| crystal | symmetry | system | measured | functional | remark | result |
|---|---|---|---|---|---|---|
| HfSnS4 | P-3m1 | - | - | HSE06+D3 | - | total magnetic moment per atom 0.00 μB per atom |
| GaTaO4 | Cmmm | - | GaTaO4 (P2/c): band gap = 4.61 eV (powder, diffuse reflectance) | HSE06 | - | calculated direct band gap 3.63 eV; calculated Eg (with SOC) 3.64 eV |
| Ag3PS4 (11-1) surface | Cm | - | - | r2SCAN+rVV10 | may be polar | surface energy σ 0.54 J m-2 |
| SnSb | P6_3/mmc | - | SnSb (alloy, R-3m): band gap = 0 eV (metallic, no gap) | r2SCAN | - | calculated bandgap 0.00 eV |
| KNaRuOsO6 | R-3 | - | - | r2SCAN+rVV10 | - | volume per atom 13.3 Å3/atom |
| MnCu7 | C2/m | - | - | r2SCAN+DMFT at 600 K with a fixed double counting, paramagnetic, with an assumed rate for phonons | - | ρ_DMFT(600 K) 69 uOhm cm; thermopower at 600 K from DMFT 27 μV/K |
| La2CuSbSe4S | Pnma | - | - | r2SCAN+rVV10 | - | lowest optical phonon frequency 20 cm⁻¹; ω_max(Γ) with LO–TO splitting 320 cm⁻¹ |
| Li4TeO5 | I4/m | bands: hse06, direction: fastest, kelvin: 600, field: 100, length: 50 | - | ensemble Monte Carlo (on r2SCAN's valleys corrected by HSE06) | - | longitudinal electron mobility (∥ E, Monte Carlo, 600 K) 13 cm² V⁻¹ s⁻¹ |
| Cs3TaSb8 | C2 | (51-3) surface | - | r2SCAN+rVV10 | - | surface energy σ 0.19 J m-2 |
| TaRuSi | Pnma | - | - | optB86b-vdW | - | mass density 11.71 g/cc; decomposition energy (negative if stable) -76 meV/atom; total DOS at the Fermi energy 0.70 per eV per atom |
| BaLaThCu2AuBi4 | Cc | - | - | r2SCAN+rVV10 | - | total magnetic moment per atom 0.00 μB per atom |
| BaZnSi | P4/nmm | - | - | r2SCAN, with independent particles | - | imaginary refractive index k of the film at 365 nm 2.90; film n at 365 nm 2.57 |
| Sr2AgInAs2H2 | P-4m2 | - | - | HSE06 | - | highest Γ-point phonon frequency without LO–TO splitting (HSE06) 860 cm⁻¹; HSE06 integrated intensity of the strongest infrared band 6261 km/mol per formula unit; HSE06 total integrated infrared absorption intensity per unit volume 83.25 km/mol per Å³; HSE06-calculated ratio of the strongest infrared line's strength to the summed strength of all lines 46 % |
| Mn3N | P6322 | (10-11) surface | - | r2SCAN | - | surface energy σ 1.65 J m-2 |
| MnTaNbO6 | P2_12_12 | - | - | r2SCAN+U | - | mass density 6.63 g/cc; decomposition energy (negative if stable) 0 meV/atom |
| YI2 (102) surface | I4/mmm | - | - | r2SCAN+rVV10 | - | work function 3.77 eV |
| TiMn | Pm-3m | - | - | r2SCAN | the magnetic order is undecided | maximum on-site magnetic moment 2.53 Bohr magnetons; saturation magnetization 0.40 T; modulus of the electron spin polarization P(EF) 76 %; energy of the lowest non-ferromagnetic order relative to the ferromagnetic state 1 meV per magnetic atom |
| PtSi2 (111) surface | Fm-3m | - | - | r2SCAN | - | work function 4.46 eV |
| rutile GeO2 | P4_2/mnm | - | volume = 9.23 Å³/atom (diffraction) | HSE06 | - | volume per atom 9.3 Å3/atom |
| BSCl | P6_3mc | - | - | HSE06+D3 | - | calculated bandgap 3.61 eV |
| ordered Cd0.5Zn0.5GeAs2 (101) surface | I-4 | - | - | r2SCAN+rVV10 | - | surface energy σ 0.86 J m-2 |
| OsMo2Te4 | P-1 | - | - | HSE06 | - | calculated direct band gap 0.89 eV |
| Ag2HgSiTe4 | I-4 | temperature: 600, carriers: holes, doping: 19 | - | r2SCAN's bands with HSE06's correction to the gap (with spin-orbit coupling) | - | calculated Eg (with SOC) 0.91 eV |
| Nb5As4Se | P-6m2 | - | - | PBEsol | - | compression modulus 173 GPa |